First-principles data

Formula; Symmetry; System; experimental value; Functional; Remark; Result
1T-PdSe2; -; -; PdSe2 (Pbca): volume 21.20 Å³/atom (diffraction); r2SCAN+rVV10; -; V/N 19.9 Å³/atom
Hf2GaAl; P4/mmm; (111) surface; -; r2SCAN; -; surface energy 1.62 J/m2
tetragonal SrGa2Te4 (strontium gallium telluride); I422; -; -; r2SCAN+rVV10; -; "density 5.37 g/cc; energy relative to competing phases 11 meV per atom; crystal binding energy relative to isolated atoms 3.44 eV per atom"
tetragonal CuBe2GaSe4 (copper beryllium gallium selenide); I-42m; -; -; r2SCAN; -; V/N 19.4 Å³/atom
corundum-type Ga2O3; -; gap: HSE06; exciton binding 0.11 eV (from a fit to a strongly broadened absorption onset, by optical absorption and ellipsometry); the Bethe-Salpeter equation (on r2SCAN's bands); -; "BSE-calculated electron–hole binding energy of the lowest-lying spin-singlet exciton 0.241 eV; E(first bright exciton) − E(S1) 0.000 meV; energy of the first non-dark singlet exciton relative to the lowest singlet 0.000 meV; total oscillator strength density of the lowest-lying bright exciton 0.67 per nm³; polarization-maximized oscillator strength of the lowest bright excitonic transition 1.0 per nm³; exciton singlet–triplet splitting 19.1 meV"
tetragonal Rh2Pd6ZnIn7 intermetallic; P4/mmm; (110) facet; -; r2SCAN; on (110), nearest to Rh; r2SCAN E_act for surface dissociation of H2 (gas-phase initial state) 0.05 eV
La23CmCu23AuBi32; P1; -; -; r2SCAN+rVV10; -; V/N 25.2 Å³/atom
orthorhombic Sr2PtO3 (strontium platinum oxide); Imm2; -; -; r2SCAN+rVV10; -; V/N 15.2 Å³/atom
garnet-type Sr3In2Ge3O12; -; -; -; r2SCAN+rVV10; -; "G 62 GPa; modulus of elasticity in tension 160 GPa"
NiAl6TiO12; R-3; ion: Cu, by: interstitial, directions: 1; -; r2SCAN (on a learned potential's structures, which DFT didn't relax again where its forces were small, with any size correction from that potential's own relaxations); -; migration energy Em of Cu_i along the easiest route 2.27 eV
monoclinic Li4NiSn4O12 (lithium nickel tin oxide); C2/m; -; -; r2SCAN; -; bulk elastic modulus 98 GPa
La2ThScNi3Cu; Pmm2; -; -; r2SCAN; -; V/N 21.4 Å³/atom
orthorhombic Ba3Pd2 intermetallic; Pnnm; (110) facet; -; r2SCAN; -; surface energy 0.33 J/m2
CsIr(SO4)2; C2/m; -; -; HSE06; -; ΔEf -1.38 eV per atom
rhombohedral LiSbO3; R3c; -; -; HSE06; -; computed VBM–CBM gap 3.80 eV
GeP3; R-3m; -; -; r2SCAN+rVV10; -; ΔEf 0.01 eV per atom